[GW (G0W0 from PBE)] Ga₄SSe₂Te (P3m1): calculated minimum vertical band gap = 1.107 eV
[PBE0@PBE] MgO₄Zn₃ (I4̄2m): calculated minimum vertical band gap = 3.836 eV; vs lab value: MgO4Zn3 (alloy, P63mc): band gap = 3.83 eV (film, optical absorption)
[DFT-PBE] GeHf₂O₈Si (I4̄), biaxially strained by -1% in the (100) plane: calculated minimum vertical band gap = 4.571 eV
[DFT-PBE] GeO₈Sn₃ (I4̄2m), biaxially strained by -2.4% in the (001) plane: calculated minimum vertical band gap = 1.357 eV
[DFT-PBEsol] MgO (P42/mnm): calculated minimum vertical band gap = 3.372 eV; vs lab value: MgO (magnesia, Fm-3m): band gap = 7.8 eV
[HSEsol] Cd3Mg3SSe5 (P3m1): calculated minimum vertical band gap = 1.925 eV
[HSE06@PBE] Cs₂F₄I₂Pd (C2/m), biaxially strained by +2.4% in the (010) plane: calculated minimum vertical band gap = 1.538 eV
[DFT-PBE] B12PbSn (P4/mmm): calculated minimum vertical band gap = 0.828 eV
[SCAN] SbScSeTe₂ (P2₁/m): calculated minimum vertical band gap = 0.890 eV
[rev-vdW-DF2] O₂PbSn (P4/nmm): calculated minimum vertical band gap = 1.673 eV
[PBE0] Al₂InN₆Sc₃ (C2/m), (001) in-plane biaxial strain of +3%, no out-of-plane cell relaxation: calculated minimum vertical band gap = 2.715 eV
[HSE06@PBE] Ge₃N₈Si₃ (R3): calculated minimum vertical band gap = 4.407 eV
[HSE06@PBE] Ca6PBiCl6 (P4/mmm): calculated minimum vertical band gap = 2.729 eV
[PBE0@PBE] S₂Se₄Sn₃ (C2/m), biaxially strained by +1.5% in the (100) plane: calculated minimum vertical band gap = 1.903 eV
[HSEsol] Cu2ZnSnSe4 (I-42m): calculated minimum vertical band gap = 0.406 eV; vs lab value: Cu2ZnSnSe4 (I-4): band gap = 1.05 eV (single crystal, electrolyte electroreflectance)
[hybrid DFT (HSE06)] PbS₂Zn (R3̄m): calculated minimum vertical band gap = 1.476 eV